Computed values

| Formula | Symmetry | Functional | Remark | Result | experiment |
|---|---|---|---|---|---|
| hexagonal diamond Si | - | HSE06 | - | calculated minimum vertical gap between the valence and conduction bands 1.69 eV | Si (phase not stated): smallest direct gap = 3.4 eV (4.2 K, at Γ point) |
| monoclinic CuO<sub>8</sub>ScW<sub>2</sub> | C2/c, monoclinic | HSE06 | - | calculated minimum vertical gap between the valence and conduction bands 2.04 eV | - |
| orthorhombic H<sub>2</sub>KO<sub>4</sub>P | Fdd2, orthorhombic | HSE06 | - | calculated minimum vertical gap between the valence and conduction bands 7.42 eV | H2KO4P (tetragonal paraelectric, I-42d): band gap = 7.6 eV |
| orthorhombic Ba<sub>3</sub>O<sub>7</sub>Pu<sub>2</sub> | Cmc2<sub>1</sub>, orthorhombic | HSE06 | - | calculated minimum vertical gap between the valence and conduction bands 2.89 eV; calculated band-gap energy (incl. SOC) 2.80 eV | - |
| monoclinic AlGd<sub>2</sub>O<sub>10</sub>RbTa<sub>2</sub> | P2<sub>1</sub>/c, monoclinic | HSE06 | - | calculated minimum vertical gap between the valence and conduction bands 4.98 eV | - |
| hexagonal O<sub>2</sub>Ti | P6<sub>2</sub>22, hexagonal | HSE06 | - | calculated minimum vertical gap between the valence and conduction bands 5.20 eV; calculated density 2.26 g/cm3; energy relative to competing phases 74 meV/atom | O2Ti (anatase, I41/amd): smallest direct gap = 3.5 eV; O2Ti (rutile, P42/mnm): density = 4.24 g/cm³ (specific gravity) |
| rhombohedral B<sub>2</sub>O<sub>6</sub>ScY | R-3, rhombohedral | HSE06 | - | calculated minimum vertical gap between the valence and conduction bands 6.61 eV | - |
| Ag5CrF8 | P21/c | HSE06 | - | calculated minimum vertical gap between the valence and conduction bands 2.42 eV | - |
| orthorhombic AlCrO<sub>4</sub>Zn | Imma, orthorhombic | r²SCAN+U | - | calculated minimum vertical gap between the valence and conduction bands 3.60 eV | - |
| NaAc3GeTe3 | I4132 | HSE06 | - | calculated minimum vertical gap between the valence and conduction bands 0.71 eV | - |
| rhombohedral AsDyOZn | R-3m, rhombohedral | HSE06 | 4f levels left out | calculated minimum vertical gap between the valence and conduction bands 1.43 eV; calculated band-gap energy (incl. SOC) 1.24 eV | - |
| orthorhombic CsO<sub>6</sub>TaTe | Imma, orthorhombic | HSE06 | - | calculated minimum vertical gap between the valence and conduction bands 4.62 eV; calculated density 6.52 g/cm3; energy relative to competing phases -89 meV/atom | - |